compound; space group; system; lab value; theory; result
VIn₃O₄; Imm2; -; -; DFT-PBEsol; hole effective mass (harmonic mean over directions) 0.373 m0
Na₂H₁₁PO₈; Pmn2₁; +1.5% uniaxial strain along [100]; unstrained Na2H11PO8 (Pmn21): volume 9.40 Å³/atom (diffraction); PET-OMat-S+D3(BJ) (machine-learned potential); mean atomic volume 9.5 A^3/atom
TlHgN₃O₆; R3; -; -; PBE0; calculated energy gap 3.60 eV
In₃Ni₈Ag; R3m; -; -; PET-OMat-S (machine-learned potential); mean atomic volume 13.7 A^3/atom